First-principles data

With PET-MAD-S 1.6 (machine-learned potential), we obtain for Cu4In3Bi [Pmm2] a volume of 19.2 Å³/atom.
With DFT-PBEsol, we obtain for NiPtAl2 [P4/mmm] (+4.5% shear deformation between [100] and [001]) a density of states within about 0.2 eV of the Fermi level of 0.415 states/eV per atom, a mean Fermi velocity of 6.587 10⁵ m/s, an energy relative to the unstrained cell of 9.118 meV/atom and a shear stress of 4.987 GPa.
With DFT-r2SCAN, we obtain for thortveitite (Sc2Si2O7) (under 10 GPa) a volume of 11.0 Å³/atom. Measurements on Sc2Si2O7 (C2/m) at ambient pressure find a volume of 11.47 Å³/atom (diffraction).
With DFT (LDA), we obtain for Ca4CoNi3Ga8 [Cm] (at the lattice parameters of Ba4CoNi3Ga8) a density of states within about 0.4 eV of the Fermi level of 0.627 states/eV per atom.
Calculations on PbGeAl2F10 [C2] with DFT-PBEsol yield an energy of formation of -2.91 eV/atom.
With rVV10, we obtain for SbB2N3 [P63/m] an energy of formation of -0.19 eV/atom.
With DFT-HSE06, we obtain for Mg3ZnSeS2Te [Fmm2] an energy of formation of -1.23 eV/atom.
Calculations on Ag3BiSe4 [C2/m] with PET-OMAD-S (machine-learned potential) yield a lowest optical phonon at the zone centre (negative if imaginary) of 28.76 cm⁻¹.
With rev-vdW-DF2, we obtain for SnGeIn2O5 [P3m1] a volume of 14.2 Å³/atom.
Calculations on MnFe2CoNi [Fmm2] (+1% [010] uniaxial strain) with DFT-PBEsol yield a lattice constant a of 2.804 Å, a lattice constant b of 3.902 Å, a lattice constant c of 19.57 Å, a density of 8.818 g/cm³, a mean distance to the nearest neighbour of 2.400 Å and a shortest distance from Fe to its first shell of neighbours of 2.396 Å.
With rev-vdW-DF2, we obtain for Re4S5Se2Te [P3m1] an energy of formation of -0.23 eV/atom.
Calculations on RuPtAl2 [Fmm2] with mBEEF yield a density of states within about 0.4 eV of the Fermi level of 0.225 states/eV per atom.
With DFT-PBEsol, we obtain for SnGe11 [C222] (-0.5% biaxial strain parallel to (010)) a volume of 23.7 Å³/atom.
Calculations on AgIn2Sb [P4/mmm] with BEEF-vdW yield a computed band gap of 0.00 eV.
Calculations on Co2NiCu [P21/m] with DFT-PBEsol yield a density of states within about 0.2 eV of the Fermi level of 1.034 states/eV per atom, a spin polarisation near the Fermi level of -67.49 % and a largest spin moment on one atom of 1.654 μB.
Calculations on La2Ni2Au3 [C2/m] with vdW-DF2 (remark: doubtful: it includes the strain energy of another functional's geometry) yield an energy of formation of -0.54 eV/atom.
With r²SCAN+rVV10, we obtain for cubic perovskite TlNiF3 (+1% biaxial strain parallel to (110)) a net moment of 0.00 μB/atom. Experiment gives unstrained TlNiF3 (6H, P63/mmc) a saturation moment per atom of 0.084 μB (77 K).
With DFT-PBEsol, we obtain for Hg5SnSe5Te [Pmm2] an energy of formation of -0.15 eV/atom.
Calculations on Ta6NiAl [Pm-3] with PET-OMat-S (machine-learned potential) yield a lowest optical phonon at the zone centre (negative if imaginary) of 74.64 cm⁻¹.
With DFT-PBEsol, we obtain for RaNiCl6 [R-3m] a volume of 23.9 Å³/atom.
Calculations on CuIrAl10 [Pmmm] (+4.5% shear strain between [010] and [001]) with MACE-MPA-0 (machine-learned potential) yield an energy relative to the unstrained cell of 2.542 meV/atom and a shear stress of 1.166 GPa.
With OFR2, we obtain for Hf2Zr2NbS10 [P3m1] a density of states within about 0.4 eV of the Fermi level of 0.206 states/eV per atom.
With DFT-PBEsol, we obtain for RbPrS2 [R-3m] (+1.5% biaxial strain parallel to (0001)) a lattice constant a of 4.211 Å. Experimentally, unstrained RbPrS2 (α-NaFeO2 type, R-3m) has a = 4.222, c = 22.87 Å (X-ray diffraction).
Calculations on AuSnBi [P-43m] with TM (remark: doubtful) yield a density of states within about 0.4 eV of the Fermi level of 0.482 states/eV per atom.